We ran r2SCAN meta-GGA on In5N2Sb3 (Imm2) (at a pressure of 1 GPa) and found that its volume is 23.2 Å³/atom.
We ran vdW-DF-cx on La4IrO7 (lanthanum iridium oxide) (C2/m) (at a pressure of 4 GPa) and found that its volume is 14.8 Å³/atom.
When ordered Hg0.75Zn0.25Se (Amm2) is calculated with HSE06 hybrid DFT, the volume is 27.8 Å³/atom.
We ran r2SCAN meta-GGA on CuZnGaSe3 (copper zinc gallium selenide) (Cm) and found that its volume is 22.3 Å³/atom.
We ran MACE-MPA-0 (machine-learned potential) on ordered SnCdS1.5Se0.5 (P4/mmm) and found that its volume is 23.7 Å³/atom.
We ran DFT (PBEsol) on Sr5N2Se2 (C2/m) (at 4 GPa) and found that its volume is 23.9 Å³/atom.
When BaMoSe3 (barium molybdenum selenide) (Pm-3m) is calculated with DFT (PBEsol), the volume is 24.7 Å³/atom.
When intermetallic TiNb2 (Cmcm) (biaxial ε∥ = +1%, (100) plane) is calculated with r2SCAN meta-GGA, the volume is 17.8 Å³/atom.
We ran r2SCAN meta-GGA on intermetallic BaCdPt (P4/nmm) (biaxial ε∥ = +1.2%, (001) plane) and found that its volume is 27.6 Å³/atom.
When LiCdI3 (lithium cadmium iodide) (C2/m) is calculated with rev-vdW-DF2, the volume is 37.1 Å³/atom.
We ran r2SCAN+SOC on Pd4Ag2ZnHg (P4/mmm) and found that its volume is 15.9 Å³/atom.
When C4H11NO2 (P2_1/c) (at a pressure of 3 GPa) is calculated with rVV10, the volume is 6.6 Å³/atom. Experimentally, C4H11NO2 (P21/c) at ambient pressure has a volume of 7.95 Å³/atom (200 K, diffraction).
When TaAu6Sb (tantalum gold antimonide) (P4/mmm) is calculated with TM, the volume is 18.1 Å³/atom.
We ran DFT (PBEsol) on Sn2Ge5Te7 (R-3m) (-1% [0001] uniaxial strain) and found that its volume is 27.1 Å³/atom.
When ScTiSnN (P-3m1) is calculated with PET-MAD-S 1.6 (machine-learned potential), the volume is 15.5 Å³/atom.
When Y2S3 (yttrium sulfide) (Fddd) (biaxial ε∥ = +1%, (001) plane) is calculated with r2SCAN meta-GGA, the volume is 26.4 Å³/atom. Measurements on unstrained Y2S3 (P21/m) find a volume of 23.57 Å³/atom (293 K, diffraction).
We ran r2SCAN+rVV10 on C14H12Ag2F6N4S4 (P-1) and found that its volume is 12.5 Å³/atom.
When CdSnN2 (cadmium tin nitride) (I4_1/amd) is calculated with PET-OMat-S (machine-learned potential), the volume is 13.4 Å³/atom.
We ran AM05 on PbCl2F (I4/mmm) and found that its volume is 33.2 Å³/atom.
When ordered Cd0.6Mg0.4Te (R3m) is calculated with SevenNet-l3i5 (machine-learned potential), the volume is 35.7 Å³/atom.
We ran DFT (PBEsol) on MgCd6ZnS8 (P-42m) (at 2 GPa) and found that its volume is 23.0 Å³/atom.
We ran PET-OMAD-S (machine-learned potential) on HfSiC2 (R3m) (+1.5% [0001] uniaxial strain) and found that its volume is 13.1 Å³/atom.
We ran BEEF-vdW on LiOsF6 (lithium osmium fluoride) (R-3) and found that its volume is 13.6 Å³/atom.
We ran DFT (PBEsol) on intermetallic Nb5MoCo4 (P4/mmm) and found that its volume is 14.3 Å³/atom.